Calculated properties

At the GW (G₀W₀@PBE) level, ScAlN2 [P4/mmm] (+3.6% uniaxial strain along [110]) shows a computed bandgap of 1.76 eV. At the PBE+D3 level, wurtzite ZnSe [P63mc] shows a computed bandgap of 1.27 eV. Measurements on it find a band gap of 2.8 eV (wurtzite, 0 K, direct). At the r²SCAN level, NiCuSn2 [P-3m1] shows a cell volume per atom of 17.7 Å³ per atom. According to r²SCAN, TiMoSiC [P63mc] has a ΔEf of -0.59 eV per atom. According to PET-OMAD-S (machine-learned potential), TaMo3 [P4/mmm] has a cell volume per atom of 15.8 Å³ per atom. At the optB88-vdW level, rock-salt AgCl [Fm-3m] shows a cell volume per atom of 21.7 Å³ per atom. As measured, AgCl (Fm-3m) has a volume of 21.33 Å³/atom (diffraction). At the WC level, LiF (-2% biaxial strain in the (111) plane) shows a computed minimum direct band gap of 8.982 eV. Experiment gives unstrained LiF (Fm-3m) a band gap of 13.6 eV (direct). According to r²SCAN, hexagonal ZnS has an electron effective mass of 0.20 mₑ. In experiments on it, the electron mass is 0.28 m_e (experimental value quoted from Madelung's 1992 compilation). According to PBEsol, Al3PSb2 [I-4m2] (+1.12% shear strain between [001] and [100]) has a lowest zone-centre optic mode frequency (negative when imaginary) of 58.02 cm⁻¹, an orientation-averaged phonon thermal conductivity at 300 K of 21.21 W/(m K), a phonon thermal conductivity perpendicular to the c-axis at 300 K of 24.23 W/(m K) and an average κL at 300 K (isotopically pure) of 21.50 W/(m K). According to r²SCAN, RuPtAgTi [F-43m] has a cell volume per atom of 15.3 Å³ per atom. At the PBEsol level, Cd2MgS3 [P3m1] shows a Voigt–Reuss–Hill shear modulus of 17.67 GPa, a polycrystalline Young's modulus (Hill) of 48.30 GPa, an elastic constant C11 of 90.44 GPa, an elastic constant C12 of 48.84 GPa and an elastic constant C13 of 42.61 GPa. According to PET-OMAD-S (machine-learned potential), ferroelectric LiTaO3 [R3c] has a cell volume per atom of 10.5 Å³ per atom. When it is measured, the volume is 10.57 Å³/atom (293 K, diffraction). At the LDA level, In3GaP4 [P-43m] (remark: doubtful: it includes the strain energy of another functional's geometry) shows an alloy formation enthalpy from the F-43m parent compounds InP and GaP of 16.56 meV per atom. At the PW91 level, Ru3Pd [Pm-3m] (remark: doubtful: it includes the strain energy of another functional's geometry) shows a mixing enthalpy (reference states: Pd and Ru, both in space group Fm-3m) of 148.2 meV per atom. At the LDA level, GaAlP2 [R3m] shows an electron effective mass of 0.33 mₑ. According to r²SCAN, AgCu2In [P-6m2] has a ΔEf of 0.20 eV per atom. According to PBEsol, TiRuCN [P4/mmm] has a bulk modulus K of 303 GPa. According to r²SCAN, Sr2PdO3 [Immm] has a cell length a of 3.540 Å, a b lattice parameter of 4.005 Å, a unit cell dimension c of 12.82 Å, a ρ_calc of 6.022 g/cm³ and an average nearest-neighbor distance of 2.176 Å. Experimentally, it has a = 3.544, b = 3.97, c = 12.84 Å (diffraction, on the paper's own axes) and a density of 6.06 g/cm³ (X-ray density, X-ray powder diffraction). At the PBE level, Nb4Al2CN [P-3m1] shows a cell volume per atom of 14.5 Å³ per atom. According to PBEsol, Mg3Al5 [Amm2] has a ρ_calc of 2.371 g/cm³, an average nearest-neighbor distance of 2.887 Å, a cell length a of 4.807 Å, a b lattice parameter of 5.924 Å, a unit cell dimension c of 10.22 Å and a mean Mg–neighbor distance (12 nearest neighbors) of 2.961 Å. At the PBE level, InB3N4 [P-43m] (-0.75% biaxial strain in the (001) plane) (remark: doubtful) shows an orientationally averaged effective hole mass (harmonic average) of 0.997 mₑ. At the PBEsol level, Li3As [P63/mmc] (+3% uniaxial strain along [0001]) shows a lowest zone-centre optic mode frequency (negative when imaginary) of 81.01 cm⁻¹, an orientation-averaged phonon thermal conductivity at 300 K of 2.915 W/(m K), a phonon thermal conductivity perpendicular to the c-axis at 300 K of 3.017 W/(m K), a κph ∥ c at 300 K of 2.710 W/(m K) and an average κL at 300 K (isotopically pure) of 2.923 W/(m K). According to PBE0@PBE, Cs2NaBiCl6 [Fm-3m] has a computed bandgap of 5.39 eV. When it is measured, the optical gap is 3.1 eV (powder, diffuse reflectance). At the PET-OMAD-S (machine-learned potential) level, SrCaMg4Sb4 [C2/m] shows a cell volume per atom of 28.6 Å³ per atom.